Computed values

Calculations on ZrTiO4 (Pc) with PBE (remark: without LO-TO splitting) yield a highest zone-center phonon of 749 cm-1. Experiment gives ZrTiO4 (zirconium titanate, Zr/Ti disordered, Pbcn) a highest zone-centre phonon of 790 cm⁻¹ (powder, Raman spectroscopy).
With Stillinger-Weber (force field), we obtain for CdHgSTe (P3m1) (-0.5% uniaxial strain along [0001]) a volume of 29.1 Å³/atom.